| crystal | symmetry | case | theory | result | experiment |
|---|---|---|---|---|---|
| trigonal MoSSe3W | P3m1 | biaxially strained by +1.5% in the (0001) plane | PBE+D3(BJ) | a 3.295 Å; c 25.06 Å; volumetric mass density 7.734 g/cm^3; nearest-neighbor distance averaged over all atoms 2.500 Å; smallest first-neighbour distance of molybdenum 2.425 Å; distance from Mo to its farthest first-shell neighbor 2.539 Å | - |
| monoclinic Al2AsGaInSb3 | Pm | -1% uniaxial strain parallel to [010] | DFT (r2SCAN) | a 7.128 Å; lattice constant b 4.278 Å; c 7.539 Å; volumetric mass density 4.902 g/cm^3; nearest-neighbor distance averaged over all atoms 2.594 Å; smallest first-neighbour distance of arsenic 2.506 Å | - |
| rhombohedral MoN2Ti | R-3m | - | DFT (PBEsol) | a 2.979 Å; c 14.93 Å; volumetric mass density 7.460 g/cm^3; nearest-neighbor distance averaged over all atoms 2.103 Å | - |
| monoclinic CHf2N | C2/m | C2/m configuration | DFT (PBE) | a 10.77 Å; lattice constant b 3.248 Å; c 9.214 Å; volumetric mass density 13.11 g/cm^3; nearest-neighbor distance averaged over all atoms 2.263 Å; interaxial angle β in the conventional cell 115.4 ° | - |
| orthorhombic ordered Zr0.5Ti0.5O2 | Cmmm | - | DFT (PBEsol) | a 6.641 Å; lattice constant b 6.707 Å; c 3.108 Å; volumetric mass density 4.873 g/cm^3; nearest-neighbor distance averaged over all atoms 1.986 Å; smallest first-neighbour distance of titanium 1.953 Å | Zr0.5Ti0.5O2 (orthorhombic, Pbcn): density 5.15 g/cm³ (theoretical density from unit cell) |
| orthorhombic CsP2S6Tl | Imm2 | - | DFT (PBEsol) | a 7.078 Å; lattice constant b 9.063 Å; c 8.344 Å; volumetric mass density 3.671 g/cm^3; nearest-neighbor distance averaged over all atoms 2.296 Å | - |
| D03 AlCu3 | Fm-3m | - | DFT-LDA | a 5.711 Å; volumetric mass density 7.758 g/cm^3; nearest-neighbor distance averaged over all atoms 2.473 Å | a = 5.84 Å (β1, unstable phase, about 300 C) |
| alpha-AlLiO2 | - | biaxially strained by +2.4% in the (0001) plane | DFT (PBEsol) | a 2.870 Å; c 14.10 Å; volumetric mass density 3.263 g/cm^3; nearest-neighbor distance averaged over all atoms 1.988 Å; smallest first-neighbour distance of oxygen 1.940 Å; distance from O to its farthest first-shell neighbor 2.132 Å | unstrained AlLiO2 (R-3m): a = 2.799, c = 14.18 Å; unstrained AlLiO2 (α, R-3m): density 3.4 g/cm³ (theoretical density) |
| tetragonal AgSeTe2 | I4/mmm | - | DFT (r2SCAN) | a 5.809 Å; c 6.138 Å; volumetric mass density 7.088 g/cm^3; nearest-neighbor distance averaged over all atoms 2.905 Å; smallest first-neighbour distance of tellurium 2.905 Å; distance from Te to its farthest first-shell neighbor 3.069 Å | - |
| monoclinic NbS7SeW3 | Pm | -1% uniaxial strain parallel to [100] | PBE+D3(BJ) | a 5.500 Å; lattice constant b 3.215 Å; c 12.07 Å; volumetric mass density 7.376 g/cm^3; nearest-neighbor distance averaged over all atoms 2.418 Å; smallest first-neighbour distance of selenium 2.530 Å | - |
| tetragonal ordered RuGe0.5Si0.5 | P4/mmm | biaxially strained by -2% in the (110) plane | DFT (r2SCAN) | a 2.960 Å; c 5.834 Å; volumetric mass density 9.845 g/cm^3; nearest-neighbor distance averaged over all atoms 2.503 Å; smallest first-neighbour distance of ruthenium 2.490 Å; distance from Ru to its farthest first-shell neighbor 3.008 Å | - |
| cubic Na3O4Sb | P-43n | biaxially strained by -2% in the (111) plane | DFT (r2SCAN) | a 6.170 Å; volumetric mass density 3.607 g/cm^3; nearest-neighbor distance averaged over all atoms 2.048 Å; smallest first-neighbour distance of antimony 1.891 Å; distance from Sb to its farthest first-shell neighbor 1.892 Å | - |
| trigonal ordered HgS0.5Te0.5 | P3m1 | +2% uniaxial strain parallel to [0001] | DFT (PBEsol) | a 4.352 Å; c 7.348 Å; volumetric mass density 7.726 g/cm^3; nearest-neighbor distance averaged over all atoms 2.626 Å; smallest first-neighbour distance of tellurium 2.780 Å; distance from Te to its farthest first-shell neighbor 2.829 Å | - |
| monoclinic ordered Ge0.125Si0.875 | Cm | biaxially strained by +3.6% in the (001) plane | DFT (PBEsol) | a 13.29 Å; lattice constant b 4.008 Å; c 6.574 Å; volumetric mass density 2.607 g/cm^3; nearest-neighbor distance averaged over all atoms 2.383 Å; smallest first-neighbour distance of germanium 2.421 Å | - |
| NaHo4Co10P10 | I4/m | - | DFT (PBE) | a 8.559 Å; c 9.353 Å | - |
| tetragonal InLu2N4Sc | I-4m2 | biaxially strained by -0.75% in the (110) plane | DFT (PBEsol) | a 4.640 Å; c 9.197 Å; volumetric mass density 9.489 g/cm^3; nearest-neighbor distance averaged over all atoms 2.270 Å; smallest first-neighbour distance of scandium 2.243 Å; distance from Sc to its farthest first-shell neighbor 2.320 Å | - |